Computed values

formula; space group; case; method; remark; result; measured
zinc blende ZnS; -; (001) plane strained biaxially by +1.5%; BLYP; without LO-TO splitting; top optical phonon 234 cm⁻¹; unstrained ZnS (F-43m): highest zone-centre phonon 277.5 cm⁻¹ (16 K, Raman scattering)
B-Ta2O5; C2/c; +1.2% biaxial strain in the (001) plane; PBEsol; -; theoretical band gap 3.03 eV; Ta2O5 (phase not stated): band gap 4.0 eV (n-type)
Al2Co; P-3m1; -; PBE; -; net moment 0.18 μB per atom; -
Mo3TaTe8; P-6m2; -; r2SCAN; doubtful: it includes the strain energy of another functional's geometry; energy of formation -0.33 eV per atom; -
HfSnSi2O8; I-4m2; -; PBEsol; -; volume 10.8 Å³ per atom; -
perovskite MnRbF3; -; -4.5% equibiaxial strain in (001), other strain components zero; PET-OMat-S+D3(BJ) (machine-learned potential); -; "energy relative to the unstrained cell 34.99 meV/atom; mean in-plane stress, positive in tension -9.060 GPa"; -
TiZrMg4O8; C2/m; +1.5% [001] uniaxial strain; rigid-ion Morse (force field); -; volume 11.6 Å³ per atom; -
graphite (C); P6_3/mmc; -; r2SCAN+rVV10; -; lowest optical phonon at the zone centre (negative if imaginary) 50.72 cm⁻¹; -